PBE run on cubic CuRh₂O₄ (Fd3̄m) finished: net moment = 0.1 μB per atom
WC run on TiNbO4 (I-4m2) finished: net moment = 0.1 μB per atom
RPBE run on cobalt metal, slab model of the (001) surface, about 9 Å thick finished: net moment = 1.7 μB per atom
r2SCAN run on triclinic FePtNi (P1) finished: net moment = 1.4 μB per atom
PBE+U run on orthorhombic yttrium orthochromite (100) (Pnma), 11.0 Å film (remark: not the ground state) finished: net moment = 0.6 μB per atom
PBE run on O3-sodium ferrite (remark: not the ground state) finished: net moment = 1.2 μB per atom [experimental value: saturation moment per atom = 1.25 μB (in a saturating field, pulsed-field magnetization to 25 T)]
PBE run on Mn2CoAuAl4 (Pmmm) finished: net moment = 0.6 μB per atom
PBEsol run on CoFe, slab model of the (001) surface, about 8 Å thick ({110} on the underlying cubic axes), with Mn for the outermost Fe finished: net moment = 2.3 μB per atom
PBEsol run on L10 PdNi (110), 5.6 Å film finished: net moment = 0.6 μB per atom
BLYP run on L12 FePt₃ (Pm3̄m) finished: net moment = 1.1 μB per atom [experimental value: Fe0.25Pt0.75 (alloy, Fm-3m): saturation moment per atom = 0.94 μB (4.2 K, magnetization)]
optB88-vdW run on monoclinic FeNi₂ (001) (P2/m), 6.0 Å film finished: net moment = 1.4 μB per atom
PBEsol run on orthorhombic Ti₃Co₂PdGe₃ (Amm2) finished: net moment = 0.1 μB per atom
LDA run on tetragonal Co₂NiRhAg₄Cu₈ (P4mm) finished: net moment = 0.2 μB per atom
PBE run on trigonal VAlSb (P3₁12) finished: net moment = 0.1 μB per atom
PBEsol run on Ru2FeSn (Fm-3m), (110) surface, 8.7 Å film finished: net moment = 0.9 μB per atom
revPBE run on L12 MnPt3 (Pm-3m), (111) surface, 4.5 Å film finished: net moment = 1.2 μB per atom
PBEsol run on CoPt, (001) film, about 9 Å thick ({311} on the underlying cubic axes), with Ni for the outermost Pt finished: net moment = 1.2 μB per atom
PBE run on orthorhombic Fe₂CoNi (100) (Imm2), 7.4 Å film finished: net moment = 2.0 μB per atom
PBE run on CoPd, slab model of the (112̄0) surface, about 8 Å thick, with Fe for the outermost Pd finished: net moment = 1.5 μB per atom
LDA run on cubic ordered Tm₂Cd₀.₅Hg₀.₅S₄ (F4̄3m) finished: net moment = 0.5 μB per atom
PBEsol run on cubic VFe (Pm3̄m) finished: net moment = 0.4 μB per atom [experimental value: saturation moment per atom = 0.49 μB (CuZn type, 0 K, ordered state)]
PBE run on orthorhombic PtNi₅ (Pmmm) finished: net moment = 0.6 μB per atom
r2SCAN+rVV10 run on polar corundum GaFeO₃ (remark: not the ground state) finished: net moment = 1.0 μB per atom [experimental value: GaFeO3 (orthorhombic Pc2_1n, Pna21): saturation moment per atom = 0.09 μB (ceramic, 5 K, vibrating sample magnetometry)]
rev-vdW-DF2 run on CoNi (Fd-3m), (001) surface, 5.2 Å film finished: net moment = 1.2 μB per atom
PBEsol run on hexagonal dimanganese phosphide (101̄0) (P6̄2m), 5.2 Å film finished: net moment = 1.6 μB per atom
PBEsol run on tetragonal IrCoAl₂ (110) (P4/mmm), 8.3 Å film finished: net moment = 0.0 μB per atom
LDA run on alpha-elemental iron finished: net moment = 2.1 μB per atom [experimental value: saturation moment per atom = 2.2 μB (bulk)]
PBEsol run on tetragonal ordered LiFeP₀.₅Sb₀.₅ (P4mm) finished: net moment = 0.1 μB per atom
LDA run on orthorhombic Mn₂SeSO₈ (Amm2) finished: net moment = 0.8 μB per atom
PBEsol run on rhombohedral iron palladium (112̄0) (R3̄m), 8.0 Å film finished: net moment = 1.7 μB per atom
revPBE run on trigonal CoPdNi (112̄0) (P3m1), 6.5 Å film finished: net moment = 1.0 μB per atom
PBE run on L11 NiCu (112̄0), 6.3 Å film finished: net moment = 0.2 μB per atom